Calculated properties

When V6O13 (C2/m) is calculated with PBE+U, the isotropic shear modulus is 64.4 GPa, the isotropic Young's modulus is 169 GPa, the isotropic Poisson's ratio is 0.314, the elastic constant C11 is 269 GPa, the elastic constant C12 is 125 GPa and the elastic constant C13 is 83.2 GPa.
Experimentally, GdFeO3 (Pnma) has a bulk modulus of 182 GPa (GdFeO3-type perovskite, isothermal, from high-pressure compression). When gadolinium orthoferrite (Pnma, #62) is calculated with DFT-HSE06, the bulk modulus is 192 GPa.
When CoSb2O6 (P42/mnm) is measured, the volume is 11.14 Å³/atom (diffraction). We ran B3LYP on cobalt antimonate (CoSb$_2$O$_6$) (P4$_2$/mnm) and found that its volume is 11.6 Å³/atom.
Experimentally, NiLu (Pnma) has a formation enthalpy of -0.49 eV per atom (give or take 0.023, by high-temperature direct synthesis calorimetry). When NiLu (Pnma) is calculated with HSE06+D3, the formation energy is -0.47 eV/atom.
In the lab, Cs2AgBiCl6 (Fm-3m) shows a C11 of 42.8 GPa (single crystal, 293 K, Brillouin light scattering) and a C12 of 21.2 GPa (single crystal, 293 K, Brillouin light scattering). When Cs2AgBiCl6 double perovskite (Fm-3m) is calculated with DFT (LDA), the isotropic shear modulus is 12.1 GPa, the isotropic Young's modulus is 32.9 GPa, the isotropic Poisson's ratio is 0.355, the elastic constant C11 is 64.6 GPa, the elastic constant C12 is 24.4 GPa and the elastic constant C13 is 24.4 GPa.
We ran DFT-r2SCAN on half-Heusler SnIrMn and found that its spin moment of Mn is 3.91 μB.
As measured, PbSe (Fm-3m) has a bulk modulus of 54 GPa (cubic, from elastic constants). When rocksalt lead selenide (Fm$\bar{3}$m) is calculated with BEEF-vdW, the bulk modulus is 44 GPa.
We ran BLYP on ammonium chloride (NH$_4$Cl) (P$\bar{4}$3m) and found that its lattice constant a is 3.961 Å.